Calculated properties

- MnO4V (space group Cmmm, #65): PBEsol B0 220 GPa
- ordered GaP0.8Sb0.2(100) (space group Imm2, #44), thickness t = 8.0 Å: PBE specific surface energy 0.61 J m⁻²
- GaIn3SSe3 (space group Pm, #6), two-dimensional (2D) nanosheet, 2-layer: PBE0@PBE computed Eg (direct) 2.474 eV
- CHfNZr(11-20) (space group R3m, #160), thickness t = 6.5 Å: PBEsol specific surface energy 3.35 J m⁻²
- zinc-blende GaP (space group F-43m), (110) surface, 9.7 Å film: PBE ionisation energy 5.34 eV [expt.: ionisation energy = 6.01 eV ((110) face)]
- Nb3S8Sn, two-dimensional (2D) nanosheet: PBE DOS near EF (about ±0.4 eV) 0.470 states/eV per atom
- Pt3Se4Te2 (space group P3m1, #156), two-dimensional (2D) nanosheet, 1 ML: PBE+D3(BJ) (remark: doubtful) DOS near EF (about ±0.2 eV) 0.244 states/eV per atom
- As2In6PSb3 (space group P3m1, #156): PBE density 5.266 g cm⁻³, avg. NN distance rNN 2.717 Å, unit cell dimension a 4.509 Å, cell length c 22.12 Å, average bond length from P to its 4 closest atoms 2.671 Å, average bond length from Sb to its 4 closest atoms 2.827 Å
- iron telluride (FeTe) (space group Cmme, #67), Ga substitutional on Fe, -2.4% biaxial strain in the (001) plane, 1/16 doping: rev-vdW-DF2 DOS near EF (about ±0.4 eV) 0.860 states/eV per atom, near-EF spin polarization -1.94 %, net μ_spin per cell 1.577 Bohr magnetons, largest atomic spin magnetic moment 1.986 Bohr magnetons
- Ag2HgSiTe4 (space group I-42m), (100) surface, 15.7 Å film: HSEsol ionisation energy 5.89 eV
- diindium pentatelluride (In2Te5) (space group Cmc2_1, #36), two-dimensional (2D) nanosheet, 2-layer: rev-vdW-DF2 ionisation energy 5.15 eV
- silver sulfide (Ag2S) (space group P4_32_12, #96), (100) surface, thickness t = 4.5 Å: LDA electron affinity (EA) 4.80 eV [expt.: Ag2S (P21/c): electron affinity = 3.66 eV]